Calculated properties

We ran r2SCAN+rVV10 on the (11-21) surface of Cd5TeSe4 [P3m1] and found that its surface energy σ is 0.45 J/m2.
We ran r²SCAN on Mn3Ir5 intermetallic [Cmmm] and found that its magnetization M is 0.26 Bohr magnetons per atom.
We ran r²SCAN on Ti3Mn2Rh [P4/mmm] and found that its magnetization M is 0.11 Bohr magnetons per atom.
We ran r²SCAN on the yttrium iron aluminum silicide Y3FeAl3Si2 [P-62m] and found that its rigidity modulus is 75.8 GPa and its Young's modulus of elasticity is 179 GPa.
When a (111)-oriented surface of copper palladium sulfide CuPdS2 [Pmna] is calculated with r²SCAN, the surface energy σ is 0.67 J/m2.
We ran the RPA on formation and cohesion (on r2SCAN's orbitals) on ZrNb3In2C2 [P3m1] and found that its atomisation energy per atom within the random phase approximation (RPA) is 6.35 eV per atom.
When CaRhGa6 intermetallic [P4/mmm] is calculated with ab initio molecular dynamics (r2SCAN, at a learned potential's melting point), the V_solid at the calculated melting point T_m (ab initio MD) is 19.45 A^3/atom.
When the magnesium aluminum chromium sulfide Mg2AlCr3S8 [R-3m] is calculated with r²SCAN, the rigidity modulus is 37 GPa and the Young's modulus of elasticity is 98 GPa.
When AlNaPH [P3m1] is calculated with HSE, the calculated energy band gap is 3.03 eV.
We ran r2SCAN+U+rVV10 on copper(II) iodate [P21/m] and found that its E(lowest collinear) − E(spin spiral) is 0.0 meV per magnetic atom, its canting angle from collinear alignment of the spin spiral's closest spins that rotate relative to each other is 0.00 deg and its spin-spiral rotation angle per unit length is 0 ° per nm.
As measured, CuGaTe2 (I-42d) has a bulk modulus of 44 GPa (chalcopyrite). When chalcopyrite copper gallium telluride [I-42d] is calculated with the RPA on the bulk modulus (on r2SCAN's orbitals), the RPA bulk modulus is 55 GPa.
Experimentally, YFe4Ge2 (Pnnm) has an ordered moment of 0.63 μB (polycrystal, for Fe, 1.5 K, neutron powder diffraction). When the yttrium iron germanide YFe4Ge2 [P42/mnm] is calculated with r²SCAN, the maximum magnetic moment on an individual atom is 2.70 Bohr magnetons, the saturation magnetic polarisation J_s is 1.09 T, the abs((N_↑ − N_↓)/(N_↑ + N_↓)) at E_F is 31 % and the ferromagnetic stabilization energy relative to the lowest competing magnetic order is 40 meV per magnetic atom.
When ErOI [P4/nmm] is calculated with r2SCAN+rVV10 (remark: 4f moments left out), the magnetization M is 0.00 Bohr magnetons per atom.
When the strontium calcium nitride SrCa2N2 [P-3m1] is calculated with r2SCAN+rVV10, the rigidity modulus is 34 GPa and the Young's modulus of elasticity is 87 GPa.
When LaTh3N4 [Cmmm] is calculated with r2SCAN+rVV10, the magnetization M is 0.00 Bohr magnetons per atom.
When MgBeSi2P4 [I-4] is calculated with AFQMC on cohesion (against r2SCAN), the AFQMC correction to E_coh is 0.05 eV per atom.